## InVP2Br2 in No. 187, -0.5% biaxial strain parallel to (0001)
PBE+D3(BJ) results
calculated VBM–CBM gap: 0.00 eV

## Sr3Hf2SnO9 in No. 123, under +5.4% shear between [110] and [001]
HSE06@PBE results
calculated VBM–CBM gap: 4.26 eV

## SiC in Imm2
SCAN results
calculated VBM–CBM gap: 0.00 eV
experiment: SiC (4H, P63mc): band gap = 3.26 eV (300 K)

## MgS in No. 186, +1% biaxial strain parallel to (0001)
DFT (LDA) results
calculated VBM–CBM gap: 3.26 eV

## L21 NbFe2Al
DFT-PBE results
calculated VBM–CBM gap: 0.27 eV

## Hf2TaGeO8 in No. 25
WC results
calculated VBM–CBM gap: 0.00 eV

## ScGeGaTe4, freestanding sheet, lattice parameters set to ScGeSbTe4 values
DFT-r2SCAN results
calculated VBM–CBM gap: 0.00 eV

## W3MoS7Te, sheet
HSE06@PBE results
calculated VBM–CBM gap: 2.17 eV

## MoRh in No. 123
DFT-PBEsol results
calculated VBM–CBM gap: 0.00 eV
experiment: MoRh (phase not stated): band gap = 0 eV (a metal, no gap)

## YCuTe2 in No. 156, +2.4% biaxial strain parallel to (10-10)
PBE0 results
calculated VBM–CBM gap: 1.71 eV
experiment: unstrained YCuTe2 (low-temperature trigonal, P-3m1): band gap = 0.6 eV (ceramic)

## Hf2TiGeO8 in No. 8, +0.5% biaxial strain parallel to (001)
DFT-PBEsol results
calculated VBM–CBM gap: 3.06 eV

## cubic HfO2 in Fm-3m, at 12 GPa
DFT-HSE06 results
calculated VBM–CBM gap: 5.56 eV
experiment: HfO2 (monoclinic, P21/c) at ambient pressure: band gap = 5.7 eV

## K3VO4 in No. 121, pressure: 4 GPa
DFT-PBEsol results
calculated VBM–CBM gap: 3.79 eV

## HfZr3S2Se6 in No. 6
r2SCAN+rVV10 results
calculated VBM–CBM gap: 0.48 eV

## Ga2PSb in No. 160, pressure: 2 GPa
DFT-PBEsol results
calculated VBM–CBM gap: 0.00 eV

## PbSn2O3 in No. 129, -1.5% uniaxial strain parallel to [001]
PBE0@PBE results
calculated VBM–CBM gap: 1.42 eV

## Bi2S3, freestanding sheet, lattice parameters set to Bi2Se3 values
DFT (LDA) results
calculated VBM–CBM gap: 0.67 eV

## TaWB2 in No. 166
DFT-PBEsol results
calculated VBM–CBM gap: 0.00 eV

## CdIn in P-6m2
PBEsol+SOC results
calculated VBM–CBM gap: 0.00 eV

## Sn6O in P-31m
DFT-PBE results
calculated VBM–CBM gap: 0.00 eV

## gamma-InSe
HSE06@PBE results
calculated VBM–CBM gap: 0.85 eV
experiment: band gap = 1.35 eV (at an unstated temperature, from exciton peaks in transmission)

## LiSbBr4, sheet
DFT-HSE06 results
calculated VBM–CBM gap: 2.76 eV

## SiGe in No. 156, pressure: 1 GPa
LDA (VWN) results
calculated VBM–CBM gap: 0.35 eV
experiment: Si0.5Ge0.5 (alloy, amorphous): optical gap = 1.43 eV (film, hydrogenated a-Si,Ge:H, about 50 at.% Ge, magnetron sputtered, Tauc plot)

## Ru2CoNiSi8 in No. 166
AM05 results
calculated VBM–CBM gap: 0.00 eV